Crystal & Symmetry & System & Theory & Result & experimental value \\
\hline
TmCrB4 & Pbam & no spin & r2SCAN meta-GGA & formation energy from the elements -0.71 eV atom⁻¹ & - \\
β-Al2TiO5 & Cmcm & - & HSE06 hybrid DFT & computed bandgap energy 4.75 eV & - \\
In2SeS2 & I41md & - & AMSET (on r2SCAN's bands) & electron mobility in the photodiode 70.8 cm²/Vs; μp in the photodiode 2.7 cm²/Vs & - \\
CuAu-ordered Ga0.5Al0.5As & - & - & DD-r2SCANH with spin-orbit coupling & offset of the lowest direct gap above the band gap computed with DD-r²SCANH 0.09 eV & - \\
Cu2InBSe4 & I-4 & - & Boltzmann equation in r2SCAN+rVV10 & off-diagonal fraction κOD/κL at 300 K (BTE, r2SCAN) 3.57 %; κL anisotropy (max/min) at 300 K from the r²SCAN phonon BTE 1.08; lattice thermal conductivity along the least conductive direction at 300 K (BTE, r2SCAN) 3.46 W m⁻¹ K⁻¹; average relative linewidth ⟨Γ/ω⟩ at 300 K from the r2SCAN phonon Boltzmann equation 2.59 %; average κL at 300 K (BTE, r2SCAN) 3.64 W m⁻¹ K⁻¹; r²SCAN+rVV10 κl,avg at T = 300 K and grain size d = 20 nm 1.159 W m⁻¹ K⁻¹ & - \\
(0001)-oriented Bi10Te3 surface & R-3m & - & r2SCAN+D4 & surface formation energy 0.19 J/m² & - \\
BaCdO2 & Pnma & temperature: 300, carriers: electrons, doping: 19 & phonons at Γ and the response to a field (r2SCAN+rVV10) & static relative permittivity supplied to AMSET 16.4; effective polar optical phonon energy ħω_po 52 meV & - \\
Ba3Ir2O9 & R-3m & - & r2SCAN meta-GGA & computed Eg (direct) 0.79 eV & - \\
LiCaSn & P-6m2 & - & Meep, on r2SCAN & WGP ER (λ = 193 nm) 6.5 dB; wire-grid polarizer transmittance at 193 nm 23 % & - \\
MgCdTe2 & P-4m2 & - & DD-RSH-CAM with spin-orbit coupling & computed difference between the lowest direct and fundamental band gaps (E_dir − Eg) in DD-RSH-CAM 0.00 eV & - \\
Cr2B & I4/mcm & (103) surface, no spin & r2SCAN meta-GGA & surface formation energy 3.93 J/m² & - \\
ordered Hf0.5Ti0.5N & P63/mmc & - & r2SCAN meta-GGA & net spin moment 0.00 μB/atom & - \\
CdZnTeSe & R3m & - & r2SCAN+rVV10 & shear modulus 19 GPa; elastic modulus (E) 51 GPa & - \\
murdochite-type Ni6MnO8 & Fm-3m & - & Boltzmann equation in r2SCAN+U & proportion of κ_lat due to intermode phonon tunnelling at 300 K (Boltzmann transport, r²SCAN+U) 2.94 %; mean phonon Γ/ω at 300 K (r2SCAN+U BTE) 1.59 % & - \\
PaCF & C2/m & - & r2SCAN meta-GGA & bulk elastic modulus 131 GPa & - \\
Sc2Sn5 & Pmmn & - & r2SCAN meta-GGA & volumetric mass density 6.71 g/cm³; energy above the convex hull of competing phases 14 meV/atom; cohesive energy per atom 3.87 eV atom⁻¹; Fermi-level density of states 0.39 per eV per atom & - \\
YRh6P4 & P-6 & - & r2SCAN meta-GGA & formation energy from the elements -0.98 eV atom⁻¹ & - \\
Cu2BeGeTe4 & I-42m & temperature: 300 & Boltzmann equation in the hybrid HSE06 & mean relative phonon linewidth at 300 K (BTE, HSE06) 1.02 %; relative weight of the Wigner coherence term in κ_lat at 300 K (BTE with the HSE06 hybrid functional) 0.80 % & - \\
Ba2In & Pnma & - & r2SCAN+rVV10 & volumetric mass density 5.01 g/cm³; cohesive energy per atom 2.80 eV atom⁻¹; Fermi-level density of states 1.353 per eV per atom & - \\
Ti5Nb3 & P4/mmm & - & DFT (PBEsol) & net spin moment 0.00 μB/atom & - \\
BiTeCl & P63mc & - & G0W0 with spin-orbit coupling & computed bandgap energy 1.18 eV & band gap = 0.7 eV (polar hexagonal layered, optical spectroscopy) \\
(010)-oriented Y4Sb3Te surface & Pmmm & - & DFT (PBEsol) & surface formation energy 0.61 J/m² & - \\
Sc2O2S & P63/mmc & wavelength: 589 & HSE06 with independent particles, at 589 nm & index of refraction at λ = 589 nm (HSE06, if hν is below the direct bandgap) 2.34; Δn at 589 nm (HSE06 bands, for hν < direct Eg) 0.032 & - \\
ordered Cd0.25Zn0.75S & Pmn21 & - & phonons at Γ and the response to a field (r2SCAN) & static relative permittivity supplied to AMSET 8.7; effective polar optical phonon energy ħω_po 40 meV & - \\